Calculations on HfO2 [P42/nmc] (+2% uniaxial strain along [001], other dimensions held) with TASK yield a computed band-gap energy of 6.03 eV. As measured, unstrained HfO2 (phase not stated) has a band gap of 5.5 eV.
Calculations on monoclinic GeSi2N4 [P21/m] (biaxial ε_∥ = +0.5%, (010) plane) with HSE06@PBE yield a computed band-gap energy of 5.14 eV.
With HSE06, we obtain for In3P2As [P3m1] a computed band-gap energy of 0.97 eV.
Calculations on rutile-type PdF2 [P42/mnm] with PBE yield a computed band-gap energy of 0.00 eV.
Calculations on LaS2 [P4/nmm] with PBEsol yield a computed band-gap energy of 0.00 eV.
With HSE06@PBE, we obtain for trigonal WMoSe4 [P-3m1] (same cell size and shape as WMoS4) a computed band-gap energy of 0.96 eV. Experimentally, Mo0.5W0.5Se2 (monolayer, P63/mmc) has an optical gap of 1.65 eV (monolayer, 12 K, photoluminescence).
Calculations on Nb2W2Mo [C2/m] (-3% biaxial strain in the (001) plane, other dimensions held) with rSCAN yield a computed band-gap energy of 0.00 eV.
Calculations on tetragonal CaCdO2 [P4/mmm] with HSE06+SOC yield a computed band-gap energy of 1.83 eV. As measured, Cd0.5Ca0.5O (alloy, Fm-3m) has an optical gap of 2.83 eV.
Calculations on monoclinic Ga3Al3As2Sb4 [Cm] with HSE06@PBE yield a computed band-gap energy of 1.00 eV.
Calculations on monoclinic Bi4PO4I [C2/m] with PBEsol yield a computed band-gap energy of 0.22 eV.
Calculations on Sc3In3GaN7 [R3m] (+2.25% biaxial strain in the (0001) plane) with PBEsol yield a computed band-gap energy of 0.64 eV.
Calculations on wurtzite ZnO [P63mc] (-1% uniaxial deformation along [1-100]) with HSE06@PBE yield a computed band-gap energy of 2.66 eV. When unstrained ZnO (adamantine, P63mc) is measured, the band gap is 3.3 eV (300 K).